Calculated properties

transition-state theory on optB88-vdW//r2SCAN+rVV10 run on amorphous SiO2 with 4.1 OH per nm², carrying the product of O-H* + RuCpEt(CO)2 → O-Ru(C5H5)(CO)2* + C2H6, reaction Ru(C5H5)(CO)2* + H2 → RuH(C5H5)(CO)2* + H* (with that H on an atom that held the fragment, and then RuC7H6O2 leaves to the gas), 1.45 nm² cell, gas at 10 Pa (remark: not checked against measurements; an upper limit; one patch of a glass that a learned potential made; the precursor's own reaction is doubtful; the slab has a lower form) finished: log10(r_net / s⁻¹) per site at 150 °C, competing reactions neglected = -9.3, log10(r_net / s⁻¹) per site at 250 °C, competing reactions neglected = -6.8, log10(r_net / s⁻¹) per site at 350 °C, competing reactions neglected = -5.1, log10(r_net / s⁻¹) per site at 450 °C, competing reactions neglected = -3.8
DFT-r2SCAN run on TiAlN2 [I41/amd, no. 141], Pt_Al center, an ordered alloy finished: net Bader charge of platinum = -0.16 e, Pt site moment, m(Pt) = 0.0 μB, relaxation volume ΔV_rel = 12.1 Å3, nearest Pt–N separation = 1.96 Å, nearest Pt–Al separation = 2.38 Å
DFT-r2SCAN run on Ir [Fm-3m, no. 225], under a constant hydrostatic tension of 2 GPa, in tension along [100], other stresses relaxed, stress and strain counted from the hydrostatic state finished: true stress at 1% elongation = 4.79 GPa, true stress at 2.5% elongation = 11.8 GPa, true stress at 5% elongation = 22.4 GPa, true stress at 7.5% elongation = 31.2 GPa, true stress at 10% elongation = 38.5 GPa
DFT (LDA) run on (La, Al) co-substituted perovskite SrTiO3 (1 La on Sr sites and 1 Al on Ti sites per 4 formula units), lowest arrangement found, (001) film at +2% biaxial strain, space group P1, pseudocubic axes a ≤ b, single domain at 0 K and fixed strain (remark: the same calculation in r2SCAN+rVV10 missed its lab check; functionals disagree on how polar it is; for one orientation of the dopants; the cell is polar, so this may be a frozen ferroelectric's response; its symmetry isn't settled; omits the quantum motion that keeps real SrTiO3 non-polar) finished: directionally averaged static relative permittivity ε_r = 302, out-of-plane static dielectric constant = 49.7, static dielectric constant ε_0 in the a direction = 207, static permittivity in the b direction = 650, ε_c(0) = 49.6
r2SCAN with semicore states run on amorphous In-Ga-O with In:Ga = 1:2, O atom (bonded to 1 In and 2 Ga at 1.85 to 2.07 Å) (the lower in coupling of 2 such), defect-free, quenched sample 1 (remark: such values missed their lab check; a learned potential made the glass) finished: ¹⁷O quadrupolar coupling constant C_Q = 4.60 MHz
PBEsol ΔSCF on r2SCAN+rVV10 geometries run on (110) surface of molybdenum with a 2×1 superstructure of oxygen in threefold hollows at half-monolayer coverage, N atom (bonded to 2 C, and to 2 Mo of the surface) of intact adsorbed pyridine, coverage 0.89 per nm² (remark: not checked against measurements) finished: core-level N 1s binding-energy shift (relative to N bonded to 2 C in gaseous pyridine, after adding the adsorbate-free surface's work function) = -0.14 eV
r2SCAN+rVV10 + transition-state theory with a kT/h prefactor run on an As dangling bond (backed by one Al, one Ga and one In) near the interface of Al2O3 on As-terminated In0.5Ga0.5As(001), 1.1 Å into the In0.5Ga0.5As from interface 1, the upper As-terminated (001) face of In0.5Ga0.5As against Al2O3, total charge 0, reaction: among the atoms of As• + H2O, a step that breaks O-H and forms As-H (remark: one path at one site in one model; a more direct path may be much lower; may include a change elsewhere in the stack; not checked against measurements) finished: base-10 logarithm of the zero-point-corrected forward rate in s⁻¹ at 125 °C = 10.6, base-10 logarithm of the zero-point-corrected forward rate in s⁻¹ at 400 °C = 11.8
optB88-vdW//rev-vdW-DF2 run on N(CH3)2* → CH3NCH2* + H* on the Si/Ti-terminated C54-TiSi2(131) surface (lattice parameters a < b < c) (remark: not checked against measurements) finished: energy change of the surface reaction, each species adsorbed on its own = 0.04 eV
r2SCAN ΔSCF on r2SCAN+rVV10 geometries run on 0.25 ML O(hcp)/Ru(0001)-(2×2), Cl atom (bonded to Al, and to Ru of the surface) of intact adsorbed AlCl3, coverage 0.99 per nm² (remark: its lab check passed, but had no case like this) finished: chlorine 2p3/2 electron binding energy below the Fermi level after calibration against a single experimental peak = 198.78 eV
DFT-HSE06 run on V_O + H near the interface of a-SiO2 on a-InGaZnO4, 0.3 Å into the amorphous SiO2 from interface 1 (remark: one site in one model; not checked against measurements) finished: binding energy of H relative to a free H atom (positive if bound), charge state +1 before and after binding = 3.82 eV
transition-state theory on HSE06-D3(BJ)//r2SCAN+rVV10 run on amorphous Si2N2O (1.7 NH2/nm², 3.4 OH/nm², 3.4 NH/nm²), reaction O-H* + HfCl4 → O-HfCl3* + HCl, 1.18 nm² cell, gas at 10 Pa (remark: r2SCAN+rVV10 missed its lab check on sticking probabilities; its edge-sharing tetrahedra may be unusually reactive; one patch of a glass that a learned potential made; the adsorbed by-product has given its proton to another atom; the saddle may be that of another motion; the slab has a lower form) finished: base-10 logarithm of the reverse rate coefficient in s⁻¹ at 250 °C = 10.9
B3LYP-D4/C-PCM run on second transition state in the aqueous cleavage of the Si-O bond of Si((CH2)3NH2)(OH)2-OSiH3 (a cluster model of a low-k film or a silane's monolayer) by HF, 3 further explicit waters, etchant at 1 mol/L, associative path; at this point: Si-O breaks finished: interatomic distance r(Si-O) for the bond to the departing group = 2.310 Å, modulus of the imaginary frequency ω_i = 167 1/cm
RPBE//rev-vdW-DF2 run on surface reaction CHCHCHCHCH_ads → CHCHCH_ads + C2H2_ads at the Al/Rh-terminated (110) surface of RhAl (remark: not checked against measurements) finished: energy change of the surface reaction, each species adsorbed on its own = -0.06 eV
rev-vdW-DF2 run on F out-diffusion at the Si-terminated tetragonal MoSi2(112) surface, the most weakly bound atom of an adsorbed layer of 4.8 F atoms/nm² (4 per cell), with the others left on the surface, from its most stable site up to 2.15 Å deep to that on the surface (remark: not checked against measurements; a host atom moved far off its site; only for the fall into a nearer minimum, so the whole way out may be far slower; the saddle leads to a state with a displaced host atom) finished: pre-exp. factor (300 °C) = 2.2e+13 s⁻¹
r2SCAN+rVV10 run on PCl3 adsorbed on bare Si(100), with buckled dimers (p(2×2)), coverage 0.85 per nm², intact (remark: this method missed its lab check; at best metastable, as a reacted form is lower in r2SCAN+rVV10) finished: adsorption energy (negative if bound) = -1.10 eV
r2SCAN+rVV10 run on 3-layer stack of MoSi2N4 in AbBcBbA BaAcAaB AbBcBbA stacking, sites lettered from the bottom, anions in capitals (remark: not checked against measurements) finished: calculated band gap E_g = 1.83 eV
TASK on r2SCAN geometries run on InGaZnO4 (R3m) with H on 2.78% of the O sites (1.4×10²¹ cm⁻³), crystal with Ga and Zn in separate layers, periodic array of neutral dopants, site beside 1 Ga and 3 Zn, at the undoped r2SCAN lattice, site symmetry m, no spin-orbit coupling (remark: the same calculation in HSE06 missed its lab check) finished: absorption-edge blueshift of the pristine host in the rigid-band approximation (RBA) at equivalent electron doping = 1.265 eV, optical mass for the same number of electrons added to the frozen bands of the undoped host = 0.476 mₑ, unscreened plasma frequency ħω_p (rigid-band model of the undoped host, same electron density) = 1.99 eV
r2SCAN+rVV10 run on (100) face of cubic TaN carrying 5.2 adsorbed chlorine atoms per nm², with no adsorbates beforehand, removal of one surface atom as TaCl(g), 0.77 nm² cell (remark: not checked against measurements; an upper bound; r2SCAN+rVV10's magnetism here may be an artefact; the starting surface has a lower form) finished: lowest removal energy found among the sites, with any ligands supplied by the surface = 8.38 eV
HSE06 on r2SCAN geometries run on amorphous indium gallium zinc oxide with an atomic ratio of In:Ga:Zn = 3:1:2, O atom (bonded to 3 In and 1 Zn; 3.71 Å from the defect) at an O vacancy holding two H (charge +2; as one H on metal and a hydroxyl; the missing O was bonded to 4 In; nearest metals In at 2.0 Å, In at 2.2 Å, In at 2.3 Å, In at 2.5 Å and Ga at 3.5 Å) (remark: such values missed their lab check; a learned potential made the glass; includes a lasting rearrangement of the glass) finished: ¹⁷O quadrupolar coupling constant C_Q = -1.85 MHz
DFT-r2SCAN run on wz-ZnO, (0001) film at -1% biaxial strain, uniform polarization reversal through the layered hexagonal structure (remark: not checked against measurements) finished: ΔE_sw (switching barrier) = 306.3 meV per formula unit
rev-vdW-DF2 run on monoclinic CuF2 [P21/c] (remark: open d shells are described poorly without a U) finished: average volume per atom = 11.9 A^3/atom [measured: volume 11.57 Å³/atom (diffraction)]
DFT-r2SCAN run on F substituting for O in a stack of amorphous SiO2 sandwiched between TaN(001) electrodes, with 4.0 nm⁻² of excess O, 2.5 Å from the electrode's outer plane at interface 1, at a site bonded to 1 Si + 1 Ta, 8.0×10¹³ per cm² (remark: one site in one model; not checked against measurements) finished: ΔE_f at the gate-electrode Fermi level, F2 and O2 molecules as references = 0.30 eV
a collision-limit estimate on ωB97M(2)//PBE0-D3(BJ) run on gas-phase reaction Mn(acac)2 → Mn(acac) + acac, acac: acetylacetonato (remark: not checked against measurements) finished: log10 of the upper-bound first-order rate constant (s⁻¹) in the high-pressure limit at 200 °C = -27.8, log10 of the upper-bound first-order rate constant (s⁻¹) in the high-pressure limit at 300 °C = -19.3, log10 of the upper-bound first-order rate constant (s⁻¹) in the high-pressure limit at 400 °C = -13.4
DFT-PBEsol run on a single Mo adatom on Cu(111) with Ru in a quarter of its top layer (remark: the adatom is metastable, as it's lower once it enters or rearranges the surface; the added element's arrangement is assumed) finished: nearest-neighbor Ru distance at the lowest-energy site = 2.11 Å, vertical distance above the outermost atom of the clean surface, at the minimum-energy site = 1.79 Å, atoms-in-molecules (AIM) charge at the lowest-energy site = 0.50 e, magnitude of the adatom's Hirshfeld magnetic moment (spin only) at the lowest-energy site = 1.61 μB
PBEsol ΔSCF on r2SCAN+rVV10 geometries run on gaseous (3-dimethylaminopropyl)dimethylindium (InMe2(dmp)), C atom (bonded to 2 H, C and In), isolated molecule (remark: its lab check passed, but lacked some of these elements) finished: C 1s binding energy (referenced to the vacuum level, calibrated to one measured line) = 288.95 eV, XPS chemical shift of C 1s vs. C bonded to 4 H in CH4(g) = -1.89 eV
LAK + Landauer transport run on interstitial N at the Σ9 (221)[1-10] symmetric tilt grain boundary in CsCl-type NiAl, 4.06 solute atoms per nm² (remark: the same calculation in r2SCAN missed its lab check on pure metals' clean boundaries; a lower structure may exist; may not be converged) finished: increase in resistance-area product over the clean boundary = 0.62 fΩ m², resistance–area product (RA) = 1.80 fΩ m², electron reflection coefficient R (mean) = 65.5 %, area-normalized Landauer conductance = 0.3645 ×10¹⁵ S/m²
HSE06 on r2SCAN geometries run on InGaZnO4 (amorphous, low density, 5.24 g/cm³), Zn atom (bonded to 4 O; 3.59 Å from the defect) at interstitial H (charge -1; as a hydroxyl; nearest metals Ga at 2.5 Å, In at 2.6 Å, In at 2.8 Å, In at 2.8 Å and In at 3.1 Å) (remark: such values missed their lab check; a learned potential made the glass; metals trap two of the electrons, and in HSE06 such forms are almost never as stable as charge +1) finished: ⁶⁷Zn quadrupolar coupling constant C_Q = -23.4 MHz
RPBE//r2SCAN+rVV10 run on otherwise H-covered Si(110), reaction SiH3* + H* → SiH2* + H2(g) (elimination from an adsorbed fragment; the group's H leaves with the other site's H) at two bonded surface atoms (Ge-SiH3 and Ge-H), 1.25 nm² cell (remark: not checked against measurements; may be too high, as the path was followed without spin; the path's product lies well above the lowest) finished: reverse reaction barrier relative to the adsorbed product state = 0.45 eV
DFT-r2SCAN run on TiN [Fm-3m, no. 225], Pd_N center, rich limits set by the pure elements or spontaneous vacancies, ignoring other compounds (remark: not checked against measurements) finished: dissolution energy of Pd from bulk Pd (Ti-rich) = 4.03 eV, dissolution energy of Pd from bulk Pd (N-rich) = 6.24 eV
DFT-r2SCAN run on B at the coincidence interface of Rh(111) with Ti-terminated TiN(111), one solute atom per 1.00 nm², matched at 16:13 surface cells, rotated by 13.9°, TiN strained by -0.4% and -0.4% (remark: this method missed its lab check; an idealized interface, with no sites tried inside the TiN; the conductor would break within itself first) finished: Rice-Wang embrittlement energy per solute atom, signed negative for embrittlers and positive for cohesion enhancers, solute ending up on the TiN fracture surface = 1.22 eV, shift in the work of separation per unit interface area due to segregation, for cleavage leaving the solute on TiN = 0.20 J/m2
DFT-HSE06 run on an O vacancy near the interface of amorphous Al2O3 on amorphous InGa3Zn2O8, 1.9 Å into the amorphous Al2O3 from interface 2, at a site bonded to 2 Al (remark: one site in one model; not converged with the cell's size; a lower structure may be missing; this method missed its lab check) finished: effective correlation energy U (negative for negative-U behavior), charge state +1 = -1.41 eV
scalar-relativistic r2SCAN run on free pair of neutral tin and mercury atoms, lowest electronic state found, relative to the separate atoms (remark: not checked against measurements) finished: two-body interaction energy at 0.9 Å separation = 526.6 eV, two-body interaction energy at 1 Å separation = 336.3 eV, two-body interaction energy at 1.1 Å separation = 219.3 eV, two-body interaction energy at 1.2 Å separation = 143.7 eV, two-body interaction energy at 1.3 Å separation = 93.39 eV, two-body interaction energy at 1.4 Å separation = 60.48 eV